Crystal & Space group & System & measured & Theory & Result \\
\hline
Ba$_3$MoO$_6$ & R-3 & - & - & HSE06 & theoretical smallest direct gap 3.858 eV \\
MgAl2GeN4 & I-42m & +3% biaxial strain in the (100) plane, other dimensions held & - & HSE06 & theoretical smallest direct gap 4.125 eV \\
MgZn5S5Se & P3m1 & on the lattice of CdZn5S5Se & - & LAK & theoretical smallest direct gap 2.553 eV \\
ordered BeSn$_{0.5}$Si$_{0.5}$As$_2$ & I-4 & - & - & HSE06 & theoretical smallest direct gap 1.673 eV \\
AlAsO$_6$Sr$_2$ & Fm-3m & - & - & vdW-DF-cx & theoretical smallest direct gap 1.358 eV \\
YAlV2O8 & I-4 & - & - & PBEsol & theoretical smallest direct gap 2.108 eV \\
Cs4RbCuO2Te & P4/mmm & +3.38% shear strain between [110] and [001] & - & r2SCAN+D3(BJ) & theoretical smallest direct gap 0.976 eV \\
ordered In$_{0.25}$Al$_{0.75}$As$_{0.5}$Sb$_{0.5}$ & R3m & (0001) in-plane biaxial strain of +3%, no out-of-plane cell relaxation & - & DD-r2SCANH & theoretical smallest direct gap 1.009 eV \\
ordered KLaS$_{0.5}$Se$_{1.5}$ & P3m1 & - & - & evGW0@r2SCAN & theoretical smallest direct gap 4.148 eV \\
Na$_2$O$_4$Pd$_3$ & Immm & uniaxial strain ∥ [001]: -2% & - & DD-RSH-CAM & theoretical smallest direct gap 2.890 eV \\
CdHg3Te4 & Amm2 & - & - & HSE12 & theoretical smallest direct gap 0.521 eV \\
tetragonal barium peroxide & I4/mmm & uniaxial strain ∥ [110]: +1.5%, transverse dimensions constant & - & LDA & theoretical smallest direct gap 1.966 eV \\
ordered Ca$_{0.25}$Sr$_{0.75}$S & P4/mmm & - & - & HSE06 & theoretical smallest direct gap 3.437 eV \\
H$_4$Li$_2$Mg & I4/mmm & - & - & SCAN0 & theoretical smallest direct gap 6.293 eV \\
BeLiAgGeS4 & I-4 & - & - & GW (G0W0 from r2SCAN) & theoretical smallest direct gap 2.892 eV \\
CsGeS$_2$Te & P1 & - & - & HSE06 & theoretical smallest direct gap 2.200 eV \\
chalcopyrite magnesium silicon nitride & - & - & MgSiN2 (Pna21): smallest direct gap 6.35 eV (film, optical transmittance) & TPSS & theoretical smallest direct gap 3.690 eV \\
antiperovskite Sr3PbO & Pm-3m & +2% biaxial strain in the (110) plane, other dimensions held & - & HSE06 & theoretical smallest direct gap 0.203 eV; E(ε) − E(0) 7.712 meV per atom; mean biaxial stress (tension positive) 2.133 GPa \\
CSi$_7$ & Pmm2 & uniaxial strain ∥ [010]: -2.4% & - & HSE06 & theoretical smallest direct gap 0.341 eV; E(ε) − E(0) 7.260 meV per atom; uniaxial stress (tension positive) -5.652 GPa \\
NaTaO$_3$ (sodium tantalate) & Cmmm & - & NaTaO3 (perovskite, Pnma): band gap 4.0 eV (powder, solid-state synthesis at 850 °C) & HSE03 & theoretical smallest direct gap 4.197 eV \\
3R-tungsten disulfide & - & [1-100], [11-20] shear strain component = +1.5% & unstrained WS2 (3R, R3m): smallest direct gap 2.06 eV (77 K, A exciton transition energy, exciton binding not added) & HSE06+D3(BJ) & theoretical smallest direct gap 2.331 eV \\
Ba$_2$H$_2$Se & I4/mmm & under biaxial strain of +0.5% in the (100) plane & - & HISS & theoretical smallest direct gap 3.254 eV; E(ε) − E(0) 0.333 meV per atom; mean biaxial stress (tension positive) 0.440 GPa \\
Mo$_3$S$_5$Se & P3m1 & - & - & HSE06+D3(BJ) & theoretical smallest direct gap 1.787 eV; hole conductivity effective mass (directional harmonic mean) 0.690 m₀ \\
ordered Na$_{0.5}$Li$_{0.5}$SnCl$_3$ & R3 & - & - & HSE06 & theoretical smallest direct gap 4.721 eV; hole conductivity effective mass (directional harmonic mean) 2.663 m₀; modulus of rigidity (Hill average) 4.24 GPa; E$_{Hill}$ 10.88 GPa; elastic stiffness constant C$_{11}$ 18.08 GPa; elastic stiffness constant C$_{12}$ 9.58 GPa \\